{"compound": "Mo", "space_group": "Im-3m", "system": "Sn substituting for Mo, 1 in 32", "method": "DFT (r2SCAN)", "substitution energy E_sub [eV]": 0.5}
{"compound": "Sc2AlN3", "space_group": "P-3m1", "system": "neutral V_N (next to 6 Sc), 24-atom cell, from the pure elements", "method": "DFT (r2SCAN)", "remark": "doubtful: it includes the strain energy of another functional's geometry", "E_form [eV]": 4.7}
{"compound": "cuprite copper(I) oxide", "system": "Mn_Cu, 1 in 32", "method": "DFT (r2SCAN)", "remark": "doubtful: the moment doesn't fit the electron count, so bands are partly filled on this k-mesh", "M_tot per cell [μ_B]": 4.25, "maximum atom-resolved spin moment [μ_B]": 3.474}
{"compound": "MnFeNi6", "space_group": "Fm-3m", "system": "Ti_Mn, 1 in 4", "method": "DFT-PBEsol", "substitution energy E_sub [eV]": -1.2}
{"compound": "HfZr2CN2", "space_group": "I4mm", "method": "DFT-PBE", "electronic density of states near the Fermi level (within about 0.4 eV) [states/eV per atom]": 0.247}
{"compound": "NiCdSn2", "system": "(10-10) film, about 7 Å thick (on the ordered crystal's own axes), with Ga for the outermost Sn", "method": "DFT-PBEsol", "electronic density of states near the Fermi level (within about 0.2 eV) [states/eV per atom]": 0.427}
{"compound": "2H-silicon carbide", "system": "(11-20)-oriented surface, 9.2 Å film, hydrogen-capped", "method": "DFT (LDA)", "E_vac − E_CBM [eV]": 2.5}
{"compound": "wurtzite aluminum nitride", "space_group": "P6_3mc", "system": "neutral V_N, 48-atom cell", "method": "DFT-PBE", "mean outward relaxation of the nearest neighbours around the defect [Å]": -0.016, "maximum displacement of a host atom from its unrelaxed position [Å]": 0.082}
{"compound": "Pd4Al3Ge", "space_group": "R3", "system": "Sb substituting for Ge, 1 in 4", "method": "DFT (r2SCAN)", "remark": "doubtful: it includes the strain energy of another functional's geometry", "substitution energy E_sub [eV]": 0.9}
{"compound": "NaLiLa2Ti4O12", "space_group": "I4/mmm", "method": "vdW-DF2", "remark": "doubtful: it includes the strain energy of another functional's geometry", "ΔH_f [eV/atom]": -3.3}
{"compound": "KBiS2 (potassium bismuth sulfide)", "space_group": "R-3m", "system": "(11-20)-oriented surface, 6.1 Å film", "method": "PBE0@PBE", "calculated band gap [eV]": 2.0, "expt.": "bulk KBiS2 (R-3m): band gap 1.55 eV (powder, diffuse reflectance)"}
{"compound": "NaLiTaNbO6", "space_group": "R3", "system": "neutral V_Ta, 40-atom cell, from the pure elements", "method": "DFT-PBE", "remark": "doubtful: it includes the strain energy of another functional's geometry", "E_form [eV]": 16.6}